Calculated properties

AMSET (on HSE06's bands) gives HfGeO4 (space group I41/a) an electron mobility (μe) in the PD of 45.0 cm² V⁻¹ s⁻¹ and a μh (photodiode) of 8.4 cm² V⁻¹ s⁻¹.
r2SCAN+rVV10 gives Cs5Bi2Sb2 (space group C2/m) an atomic volume of 46.5 Å³/atom.
r2SCAN gives MgCdZn2Se4 (space group I-42m) a LTC in the direction of easiest heat flow at 300 K from the phonon Boltzmann equation at the r2SCAN level of 7.62 W/m-K.
r2SCAN predicts that the pyrite-type PdN2 (100) surface (space group Pa-3) has a work function φ of 4.33 eV.
G0W0 from r2SCAN gives Ba2In2O5 (space group Ima2) a calculated smallest vertical QP gap minus fundamental QP gap (G₀W₀ without e–h interaction) of 0.00 eV.
r2SCAN+rVV10 predicts that InSn3Bi (space group P21/m) has a bandwidth of hyperbolic dispersion of 0.00 eV, a C* of 1, a perceptual lightness L* of 91, a CIELAB red–green component of -1, a CIELAB b* of 0.0 and a smallest eigenvalue of the plasma frequency tensor of 5.07 eV.
isotropic Eliashberg theory in r2SCAN predicts that Sc3IrB7 (space group Cmcm) has a superconducting transition temperature from isotropic Eliashberg theory of 0.0 K.
r2SCAN predicts that the (100) surface of rock-salt LaN (space group Fm-3m) has a specific surface energy of 0.60 J/m².
Boltzmann equation in PET-OMat, on a structure that the potential relaxed and DFT didn't gives Y6Pt2C (space group C2/m) (temperature: 300) a mean ratio of phonon linewidth to phonon frequency at 300 K from the Boltzmann equation with MLIP force constants of 2.90 %, a fractional contribution of the wave-like channel to κph at T = 300 K from the BTE using a machine-learning potential (MLP) of 8.54 %, a τ_4ph⁻¹/τ_tot⁻¹ for heat-carrying phonons at T = 300 K (machine-learned potential, Boltzmann equation) of 5.6 % and a MLIP-BTE mean free path Λ50 at 50% thermal conductivity accumulation at 300 K of 15.5 nm.
HSE06 predicts that Ca2Cu2HfS5 (space group C2/m) has a calculated smallest valence-to-conduction band separation at the same k-point of 1.22 eV.
MPB, on r2SCAN with the gap of HSE06 predicts that La7Nb3W4O30 (space group R3) has a min. wavelength for anomalous dispersion (negative β2) in a waveguide of 589 nm.
r2SCAN+rVV10 gives RuGa2 (space group Fddd) a lattice thermal conductivity along the a axis at 300 K from the Boltzmann transport equation with r2SCAN of 7.00 W/m-K, a BTE-calculated b-direction phonon thermal conductivity κph at 300 K in r2SCAN of 6.74 W/m-K, a lattice thermal conductivity along the c axis at 300 K (BTE, r2SCAN) of 11.33 W/m-K, a κ-weighted median phonon MFP (r2SCAN, BTE, 300 K) of 21.7 nm, an average lattice thermal conductivity κL at 300 K without isotope scattering (Boltzmann transport equation, r2SCAN) of 8.62 W/m-K and a relative weight of four-phonon processes in the scattering of heat-conducting phonons at 300 K (r2SCAN Boltzmann transport) of 7.2 %. Experiment gives it a thermal conductivity of 7 W/(m K) (polycrystal, 95% dense, 295 K, laser flash).